cubic BaF$_2$ by r2SCAN+D4 => bulk modulus 62 GPa; vs experiment: bulk modulus 56.82 GPa (298 K, isothermal)
2H-ZnS by B3LYP => elastic constant C33 136 GPa, elastic constant C44 29.6 GPa, elastic constant C66 34.0 GPa; vs experiment: C33 140 GPa (single crystal, ultrasonic), C44 28.6 GPa, C66 32.4 GPa
carlinite (Tl$_2$S) by LAK (remark: it relaxed far from the starting structure) => volume 35.1 Å³/atom; vs experiment: volume 28.91 Å³/atom (diffraction)
BeAl6O10 (P21/c) by r2SCAN+rVV10 => lattice constant a 8.908 Å, lattice constant b 13.795 Å, lattice constant c 9.536 Å, cell angle β 90.03 degrees
cubic SiB$_6$ by HSEsol => volume 9.8 Å³/atom; vs experiment: volume 10.06 Å³/atom (diffraction)
Li$_4$GeS$_4$ (Pnma), geometry optimized with r2SCAN by G0W0@r2SCAN, plus r2SCAN's shift by spin-orbit coupling => calculated band gap 4.55 eV; vs experiment: band gap 4.13 eV (orthorhombic)
Ba$_4$Ru$_3$O$_{10}$ (Cmce) by r2SCAN+rVV10 => elastic constant C33 173 GPa, elastic constant C44 52.8 GPa, elastic constant C66 46.7 GPa
C15 LaIr$_2$ by BEEF-vdW => volume 19.5 Å³/atom; vs experiment: volume 18.92 Å³/atom (diffraction)
Cu (Fm-3m) by DFT-PBEsol => lattice constant a 3.563 Å; vs experiment: a = 3.61 Å (cubic)
α-Bi$_2$Te$_3$ by DFT-PBEsol => lattice constant a 4.380 Å, lattice constant c 30.711 Å; vs experiment: a = 4.38, c = 30.45 Å (tetradymite, 298 K)
Sn$_2$P$_2$Se$_6$ (P2$_1$/c) by r2SCAN+rVV10 => volume 25.8 Å³/atom; vs experiment: volume 25.25 Å³/atom (diffraction)
Bi$_2$CdS$_4$ (C2/m) by PBE+D3 => volume 23.9 Å³/atom